Computed values

[CHGNet 0.3.0+D3(BJ) (machine-learned potential)] tetragonal ordered ZrSn₀.₅Si₀.₅O₄ (space group I4̄m2, #119), +2% biaxial strain in the (001) plane: volume = 12.7 Å³ per atom
[PBE+D3(BJ)] monoclinic WTaS₄ (space group P2/m, #10): formation energy = -0.90 eV per atom
[PBE] SnSiO4 (space group F-43m): static dielectric constant = 4.5
[PBEsol] monoclinic PtNiGeSi (space group Pm, #6): lattice constant a = 5.449 Å, lattice constant b = 3.490 Å, lattice constant c = 5.867 Å, density = 10.55 g/cm³, mean distance to the nearest neighbour = 2.353 Å, β of the conventional cell = 90.44 °
[r²SCAN] monoclinic Sr₂AlTaO₆ (space group C2/m, #12), +1.5% uniaxial strain along [010]: theoretical smallest direct gap = 4.080 eV
[PBEsol] ZrPtGe2 (space group Pmn21), +2.4% biaxial strain in the (010) plane: volume = 17.7 Å³ per atom
[r²SCAN] monoclinic TiTaWVC₂ (space group Pm, #6): shortest distance from V to its first shell of neighbours = 2.059 Å, longest distance from V to its first shell of neighbours = 2.091 Å
[HSE06@PBE] orthorhombic AgNbO₃ (space group Cmcm, #63), +0.5% uniaxial strain along [001]: theoretical smallest direct gap = 2.883 eV [experiment: AgNbO3 (Pbcm): optical gap 2.8 eV (roughly, at an unstated temperature, by optical absorption, on a polycrystal)]
[rVV10] AuSb2GaTe5 (space group P-3m1), P-3m1 order with 33% unlike pairs: formation energy = -0.10 eV per atom
[vdW-DF2] orthorhombic BiCrS₂Br₂ (space group Pmm2, #25), +2.4% uniaxial strain along [010]: net magnetic moment = 0.50 μB per atom
[PBE] monoclinic WMo₂N₃ (space group C2/m, #12), +6.75% shear strain between [001] and [010]: density of states within about 0.4 eV of the Fermi level = 0.472 states/eV per atom, energy relative to the unstrained cell = 32.81 meV/atom, shear stress = 15.30 GPa
[PBE] Ta2Nb4C3 (space group P-3m1), +0.75% uniaxial strain along [1-100]: volume = 14.1 Å³ per atom